Calculated properties

YScAl<sub>3</sub>N<sub>5</sub> (Cm) by PET-OMat-S (machine-learned potential) → volume 10.5 Å³ per atom
Al<sub>6</sub>N<sub>3</sub>As<sub>2</sub>P (P31m) by DFT (PBEsol) → volume 15.6 Å³ per atom
SeS2 (C2) by MACE-MPA-0+D3(BJ) (machine-learned potential) (remark: doubtful: it relaxed to a cell whose proportions differ from the given one's by over 8%) → volume 27.2 Å³ per atom
ordered MnSb<sub>0.5</sub>As<sub>0.5</sub> (P-6m2) by DFT (PBE) → volume 18.0 Å³ per atom
MgZrN<sub>2</sub> (R-3m) by DFT (PBE) → volume 11.6 Å³ per atom
In<sub>2</sub>Ga<sub>3</sub>AlSb<sub>6</sub> (Cm) by DFT (PBEsol) → volume 30.6 Å³ per atom
Sn<sub>3</sub>Si<sub>8</sub>Ge (P31m) by MACE-MPA-0 (machine-learned potential) → volume 24.2 Å³ per atom
zinc-blende GaAs by DFT (PBEsol) → volume 23.2 Å³ per atom [experiment: volume 22.59 Å³/atom (diffraction)]
Ta3CN2 (Amm2) by DFT (PBEsol) → volume 11.5 Å³ per atom
Y<sub>3</sub>Lu<sub>2</sub>AlO<sub>9</sub> (P31m) by MACE-MPA-0 (machine-learned potential) → volume 13.1 Å³ per atom
ordered Ge<sub>1.5</sub>Si<sub>1.5</sub>N<sub>4</sub> (Pm) by MACE-MPA-0 (machine-learned potential) → volume 11.6 Å³ per atom
TiNbO<sub>4</sub> (Cmmm) by SevenNet-l3i5 (machine-learned potential) → volume 11.5 Å³ per atom